Benchmark for Li3LaAs2 (P-3m1)

### Lattice constant c
| source | value | notes |
|---|---|---|
| HSE06 | 7.036 Å | calculated |
| PBEsol | 6.961 Å | calculated |
| r2SCAN | 7.057 Å | calculated |
| lab | 7.108 Å | single crystal, single-crystal X-ray diffraction |

### Lattice constant a
| source | value | notes |
|---|---|---|
| r2SCAN | 4.339 Å | calculated |
| HSE06 | 4.335 Å | calculated |
| PBEsol | 4.308 Å | calculated |
| lab | 4.357 Å | single crystal, single-crystal X-ray diffraction |